Simulation summary

We ran DFT (PBEsol) on SnGe in I-4m2 and found that its atomic volume is 23 Å3/atom.
We ran SevenNet-0 (machine-learned potential) on NaZnHI2 in Pmmm and found that its lowest zone-center optical phonon frequency (negative if imaginary) is -64.49 cm^-1.
When bcc Sn is calculated with DFT (r2SCAN), the density of states N(E) averaged over approximately E_F ± 0.2 eV is 0.555 states/eV per atom, the Fermi velocity averaged over the Fermi surface is 15.51 10⁵ m/s, the single-crystal elastic constant C11 is 42.40 GPa, the single-crystal elastic constant C12 is 58.38 GPa and the single-crystal elastic constant C44 is 17.27 GPa.
When PbSc2SnO6 in P4/mmm is calculated with DFT (r2SCAN), the density of states N(E) averaged over approximately E_F ± 0.2 eV is 0.482 states/eV per atom.
We ran GW (G₀W₀@PBE) on ordered Ti0.75Zr0.25O2 in P-4m2 and found that its theoretical minimum direct band gap is 3.780 eV.
We ran PET-OMat-S (machine-learned potential) on W6C5 in C2/m (remark: without LO-TO splitting) and found that its maximum zone-center phonon frequency (no LO-TO splitting) is 710 cm^-1.
We ran DFT (PBE) on Ba3CdTa2O9 in P-3m1 ((0001) in-plane biaxial strain of +1.5%, no out-of-plane cell relaxation) and found that its effective mass of electrons is 0.98 m_0.
We ran TPSS on BiSbO4 in Cmmm (uniaxial ε_[010] = +2.4%, ε_⊥ = 0) and found that its theoretical band gap is 1.0 eV.
When ordered Ge0.2Si0.8C in R3m is calculated with PET-OMAD-S (machine-learned potential), the ΔH_f is -0.1 eV per atom.
When zinc-blende GaP is calculated with DFT (PBE), the atomic volume is 21 Å3/atom. Experiment gives it a volume of 20.24 Å³/atom (diffraction).
When Ba3Cd2As4 in C2/m (+0.5% isotropic strain within the (100) plane) is calculated with DFT (PBE), the maximum first-shell Ba–neighbour separation r_max is 4.075 Å and the (100) out-of-plane strain is -0.272 %.
When CsCu2Br3 in Cmcm is calculated with WC (remark: without LO-TO splitting), the maximum zone-center phonon frequency (no LO-TO splitting) is 201 cm^-1.
We ran Stillinger-Weber (force field) on HgZn3S2Se2 in Cm (+1.5% [100] uniaxial strain) and found that its E_strain is 1.295 meV/atom and its uniaxial stress (tension positive) is 1.245 GPa.
When orthorhombic SiSe2 (+3% isotropic strain within the (100) plane) is calculated with r2SCAN+D3(BJ) (remark: doubtful), the cell length b is 9.959 Å. In the lab, SiSe2 (Ibam) shows a = 5.76, b = 6.03, c = 9.76 Å (diffraction, on the paper's own axes).
When GaAl4P2Sb3 in R3m (-2.25% isotropic strain within the (10-10) plane) is calculated with PET-MAD-S 1.6 (machine-learned potential), the E_strain is 10.41 meV/atom and the half-trace of the in-plane stress tensor (compression negative) is -2.927 GPa.
We ran DFT (PBEsol) on Mo2IrCu in Pmm2 (at a pressure of 4 GPa) and found that its maximum first-shell Ir–neighbour separation r_max is 2.780 Å and its relative volume change is -1.349 %.
When corundum (Al2O3) (at a pressure of 9 GPa) is calculated with DFT (PBEsol), the static relative permittivity is 9. In the lab, Al2O3 (corundum, R-3c) at ambient pressure shows a static permittivity of 9.8 (substrate ceramic).
We ran SCAN on InS in I4/mcm (uniaxial ε_[110] = +2.25%, ε_⊥ = 0) and found that its theoretical band gap is 0.5 eV. When unstrained InS (orthorhombic, Pnnm) is measured, the band gap is 2.07 eV (4.2 K).
We ran DFT (PBEsol) on TaRu3 in Pm-3m and found that its density of states N(E) averaged over approximately E_F ± 0.2 eV is 1.156 states/eV per atom and its Fermi velocity averaged over the Fermi surface is 4.573 10⁵ m/s.
We ran rev-vdW-DF2 on GaBNAs in P3m1 (at a pressure of 1.5 GPa) and found that its atomic volume is 14 Å3/atom.
When 3R-AgInO2 is calculated with HSEsol, the theoretical minimum direct band gap is 2.281 eV. Measurements on it find a smallest direct gap of 3.0 eV (3-layer polytype, powder, diffuse reflectance).
We ran DFT (PBE) on Fe5Co2PdNi2 in P4/mmm (-1.5% [001] uniaxial strain) (remark: doubtful) and found that its E_strain is 1.013 meV/atom.
When Bi2Te3 in R-3m (+0.8% biaxial strain in the (0001) plane) is calculated with PET-OMAD-S+D3(BJ) (machine-learned potential), the lowest zone-center optical phonon frequency (negative if imaginary) is 46.49 cm^-1.
We ran DFT (PBE) on a 2D slab of ordered W0.5Mo0.5S2 and found that its ionisation energy is 5.8 eV.